Simulation summary

crystal & space group & case & theory & remark & top zone-centre optical mode [1/cm] & measured \\
\hline
orthorhombic ZrTi$_7$Si$_8$ & Pmmm & - & MACE-MPA-0 (machine-learned potential) & without LO-TO splitting & 382 & - \\
monoclinic AlB$_3$N$_2$As$_2$ & Cm & - & GFN1-xTB (tight binding) & without LO-TO splitting & 872 & - \\
cubic TiAs & Fm$\bar{3}$m & (001) biaxial strain, ε$_∥$ = -4.5%, ε$_⊥$ = 0 & PET-OMat-S (machine-learned potential) & without LO-TO splitting & 337 & - \\
zinc-blende SiGe & F$\bar{4}$3m & (110) biaxial strain, ε$_∥$ = +1.6%, ε$_⊥$ = 0 & GFN1-xTB (tight binding) & without LO-TO splitting & 317 & Si0.5Ge0.5 (diamond-type random alloy, Fd-3m): highest zone-centre phonon 490 cm⁻¹ (film, 300 K, Raman scattering) \\
rhombohedral Li$_3$BiSe$_3$ & R3c & - & GGA-PBEsol & without LO-TO splitting & 402 & - \\
WS$_2$ & - & two-dimensional (2D) nanosheet & SevenNet-0 (machine-learned potential) & without LO-TO splitting & 405 & - \\
tetragonal HfZr$_2$NbO$_8$ & P$\bar{4}$m2 & - & SevenNet-l3i5 (machine-learned potential) & without LO-TO splitting & 629 & - \\
rock-salt HfC & Fm-3m & - & PET-MAD-S 1.6 (machine-learned potential) & without LO-TO splitting & 411 & - \\